Simulation summary

hcp Ag (P63/mmc, #194)
functional: r²SCAN
cell volume per atom: 17.4 Å^3/atom
lab value: volume = 17.81 Å³/atom (diffraction)

SnZnO2 (Pm, #6), under an applied pressure of 4 GPa
functional: MACE-MPA-0 (machine-learned potential)
cell volume per atom: 14.3 Å^3/atom